Compound; Symmetry; Case; Method; Remark; Result; experiment
tetragonal Li₄WO₅; I4, #79; -; HSE06; doubtful: two programs disagree under PBEsol; theoretical band gap 4.96 eV; Li4WO5 (P-1): optical gap = 4.12 eV (powder, absorption onset in UV-Vis diffuse reflectance)
rhombohedral COSe; R3m, #160; fixed COS cell; rVV10; -; "Voigt–Reuss–Hill shear modulus 7.83 GPa; Young's modulus E in the Hill approximation 20.34 GPa; elastic stiffness coefficient c11 22.84 GPa; elastic stiffness coefficient c12 10.91 GPa; elastic stiffness coefficient c13 5.66 GPa"; -
VMo2TaTe8; P3m1; -; r2SCAN; -; "spin polarization near the Fermi level 13.46 %; largest single-site spin moment (m_max) 1.250 Bohr magnetons"; -
rhombohedral ordered Rb₁.₅KLi₀.₅As; R3̄m, #166; -; PBEsol; -; conduction-band effective mass 0.13 mₑ; -
orthorhombic Sr₄ZnSi₃; Pmm2, #25; -; r2SCAN; -; ΔHf -0.45 eV per atom; -
rhombohedral Cr₂SnC; R3m, #160; -; PBEsol+SOC; -; total magnetic moment per atom 0.61 Bohr magnetons per atom; -
BaPbIn4O8; Pm; -; PBEsol; -; cell volume per atom 18.6 Å³ per atom; -
cubic Ba₂NbIrO₆; Fm3̄m, #225; -; HLE17; doubtful; conduction-band effective mass 0.39 mₑ; -
chalcopyrite silver indium ditelluride; -; -; PET-OMat-S (machine-learned potential); -; K0 36 GPa; bulk modulus = 34.01 GPa (powder)
orthorhombic Sr₄Ag₃Sn; Pmm2, #25; (001) biaxial strain, ε = +1%; PBEsol; doubtful; strain energy per atom 0.876 meV/atom; -
monoclinic Zn₂SiAs₃; Cm, #8; -; MVS; -; density of states N(E) averaged over approximately EF ± 0.2 eV 0.172 states/eV per atom; -
monoclinic Lu₃ScGe₄; Cm, #8; (010) biaxial strain, ε = -2%; MACE-MPA-0 (machine-learned potential); -; "strain energy per atom 9.170 meV/atom; half-trace of the in-plane stress tensor (compression negative) -3.629 GPa"; -
tetragonal Cu₂GaVS₄; I4̄, #82; -; HSE06; -; conduction-band effective mass 1.04 mₑ; -
orthorhombic Co₅Ni₇; Cmmm, #65; -; EAM (force field); -; K0 179 GPa; -
hexagonal Hf₄AlC₃; P6₃/mmc, #194; (112̄0) biaxial strain, ε = +1%; PBEsol; -; cell volume per atom 14.6 Å³ per atom; -
cubic Mn₂FeAs; F4̄3m, #216; -; r2SCAN; doubtful; total magnetic moment per atom 0.75 Bohr magnetons per atom; -
β-arsenic(III) telluride; R3̄m, #166; (0001) biaxial strain, ε = +0.75%; HSE06+D3; -; (0001) out-of-plane strain -0.952 %; -
GaAl3P2Sb2; Amm2; -; PBEsol; without LO-TO splitting; top zone-centre optical mode 390 cm⁻¹; -
PoAsBr; P3m1; -; RPA@r2SCAN; -; ΔHf -0.28 eV per atom; -
cubic LiLuNiSn; F4̄3m, #216; -; HSE06; -; cell volume per atom 16.7 Å³ per atom; -
hexagonal Ba₅As₃; P6₃/mcm, #193; (0001) biaxial strain, ε = +3%; r2SCAN; -; "length of lattice vector a 9.794 angstrom; length of lattice vector c 7.504 angstrom; ρ 4.856 g/cm3; avg. NN distance rNN 3.407 angstrom; minimum first-shell distance around As 3.352 angstrom; maximum distance from As to its first-shell neighbors 3.571 angstrom"; -
RbKSrCr2O8; R3m; +4.5% biaxial strain in the (0001) plane; r2SCAN; -; conduction-band effective mass 3.15 mₑ; -
orthorhombic CoAu₃Ni₃; Imm2, #44; -; EAM (force field); -; lowest zone-center optical phonon frequency (negative if imaginary) 45.25 cm⁻¹; -
Sn2GeSe3; C2/m; C2/m order; PET-MAD-S 1.6 (machine-learned potential); -; cell volume per atom 25.9 Å³ per atom; -
Ti3Mo3CN5; P3m1; -; HSE06; doubtful: it includes the strain energy of another functional's geometry; ΔHf -0.90 eV per atom; -
orthorhombic Sc₃Pt₂Ga; Immm, #71; -; r2SCAN; -; maximum distance from Ga to its first-shell neighbors 3.554 angstrom; -
cubic TiReFe₄; F4̄3m, #216; -; PBEsol; -; total magnetic moment per atom 0.70 Bohr magnetons per atom; -
trigonal LaIrSbO₆; P3̄1m, #162; -; MACE-MPA-0 (machine-learned potential); -; cell volume per atom 14.4 Å³ per atom; -
orthorhombic C₂H₃P; Cmc2₁, #36; under 3 GPa; r2SCAN+D3(BJ); -; lowest zone-center optical phonon frequency (negative if imaginary) 101.9 cm⁻¹; -
orthorhombic Fe₅Sn₂Si; Cmmm, #65; +3% [010] uniaxial strain, lateral dimensions fixed; r2SCAN; "not the ground state; doubtful: it relaxed to a cell whose proportions differ from the given one's by over 8%"; "density of states N(E) averaged over approximately EF ± 0.4 eV 0.724 states/eV per atom; spin polarization near the Fermi level -33.89 %; largest single-site spin moment (m_max) 2.901 Bohr magnetons; strain energy per atom 5.106 meV/atom; tension-positive uniaxial stress 3.593 GPa"; -
tetragonal Pd₄In₃; I4/mmm, #139; fixed Ag₄In₃ cell; SOGGA11; doubtful; density of states N(E) averaged over approximately EF ± 0.2 eV 0.476 states/eV per atom; -
monoclinic Y₂Cr₂B₃; C2/m, #12; fixed Y₂Cr₂C₃ cell; HSE06; -; theoretical band gap 0.00 eV; -